Simulation summary

DFT (r2SCAN) run on GaVO4 (space group Cmcm) finished: volume per atom = 11.5 A^3/atom
DFT (r2SCAN) run on Mg2SnSiN4 (space group Ama2) finished: volume per atom = 12.2 A^3/atom
DFT (r2SCAN) run on ordered Sc₀.₂₅Al₀.₇₅N (space group R3m, #160), biaxially strained by -1.5% in the (11-20) plane finished: volume per atom = 11.2 A^3/atom
DFT (r2SCAN) run on Pb₂CdSnSe₄ (space group Cmmm, #65) finished: volume per atom = 27.4 A^3/atom
MACE-MPA-0 (machine-learned potential) run on MoRh₂Pt (space group Pmm2, #25), under uniaxial strain of +0.75% in the [010] direction finished: volume per atom = 14.8 A^3/atom
SOGGA11 run on ordered CaSn₀.₅Si₀.₅P₂ (space group I-4, #82) (remark: doubtful: it relaxed to a cell whose proportions differ from the given one's by over 8%) finished: volume per atom = 23.5 A^3/atom
hybrid DFT (HSE06) run on MgAg₂GeTe₄ (space group I-42m, #121) finished: volume per atom = 32.1 A^3/atom
DFT (LDA) run on UOsGa5 (space group P4/mmm), +3% biaxial strain in the (100) plane finished: volume per atom = 17.9 A^3/atom
HSE06+D3 run on C₃FN (space group P2₁/m, #11), under an applied pressure of 3 GPa finished: volume per atom = 13.0 A^3/atom
DFT-PBEsol run on Sn₉Si₂C (space group P3m1, #156), under uniaxial strain of -0.8% in the [1-100] direction finished: volume per atom = 28.7 A^3/atom
EAM (force field) run on CuNiAl₁₂ (space group R-3, #148) finished: volume per atom = 15.9 A^3/atom
MACE-MPA-0 (machine-learned potential) run on V₆RuPd (space group Pm-3, #200) finished: volume per atom = 13.5 A^3/atom
hybrid DFT (HSE06) run on InAl₄N₂P₃ (space group R3m, #160), biaxially strained by -1% in the (0001) plane finished: volume per atom = 16.9 A^3/atom
MACE-MPA-0+D3(BJ) (machine-learned potential) run on SnGe₅Se₁₂ (space group C2, #5), under uniaxial strain of +1% in the [100] direction finished: volume per atom = 28.7 A^3/atom
hybrid DFT (HSE06) run on cubic KCdF₃ finished: volume per atom = 17.4 A^3/atom; vs experimental value: KCdF3 (Pnma): volume 16.13 Å³/atom (diffraction)
DFT (r2SCAN) run on YB₆ (space group Pm-3m, #221), under uniaxial strain of +3% in the [111] direction finished: volume per atom = 9.8 A^3/atom
hybrid DFT (HSE06) run on TiRhAgSn (space group F-43m, #216) finished: volume per atom = 16.6 A^3/atom
PET-OMAD-S (machine-learned potential) run on ordered ScPdCuGa₀.₅Al₀.₂₅In₀.₂₅ (space group I-42m, #121) finished: volume per atom = 15.4 A^3/atom
r²SCAN+D3(BJ) run on Hf₃PtTe₈ (space group P-3m1, #164) finished: volume per atom = 29.3 A^3/atom
hybrid DFT (HSE06) run on RbZnAs (space group P6₃/mmc, #194) finished: volume per atom = 29.0 A^3/atom
hybrid DFT (HSE06) run on Mo₁₅Sn₂Se₁₉ (space group R-3c, #167) finished: volume per atom = 22.2 A^3/atom
DFT-PBEsol run on BaAl₂Ga₂O₇ (space group P6₃/m, #176), under an applied pressure of 4.5 GPa finished: volume per atom = 11.9 A^3/atom
DFT (LDA) run on PtTe2 (space group P-3m1) finished: volume per atom = 23.9 A^3/atom; vs experimental value: volume 24.43 Å³/atom (diffraction)
N12 run on Ta₂MoGe₂Si₄ (space group C2, #5), under an applied pressure of 6 GPa finished: volume per atom = 14.0 A^3/atom
rev-vdW-DF2 run on TaS₂ (space group R-3m, #166), under an applied pressure of 1 GPa finished: volume per atom = 18.9 A^3/atom; vs experimental value: TaS2 (Fmm2) at ambient pressure: volume 35.06 Å³/atom (diffraction)
PET-OMat-S (machine-learned potential) run on CoIn8 (space group P-62m) finished: volume per atom = 24.6 A^3/atom
DFT-PBEsol run on CaTcF₆ (space group R-3, #148), biaxially strained by -2% in the (0001) plane finished: volume per atom = 17.8 A^3/atom
DFT (r2SCAN) run on Cr₂MoCo₅ (space group Cmmm, #65) finished: volume per atom = 11.0 A^3/atom
PET-MAD-S 1.6 (machine-learned potential) run on Zr3Bi2Sb (space group Cmcm), -1.5% uniaxial strain along [010] finished: volume per atom = 24.6 A^3/atom
DFT-PBEsol run on La₃Cu₄Ga₄ (space group I-43m, #217) finished: volume per atom = 19.5 A^3/atom
DFT-PBEsol run on Co₂WSi₃ (space group P-4m2, #115), biaxially strained by +1.6% in the (001) plane finished: volume per atom = 13.6 A^3/atom
DFT (r2SCAN) run on Ca2RuAsO6 (space group C2/m) finished: volume per atom = 11.0 A^3/atom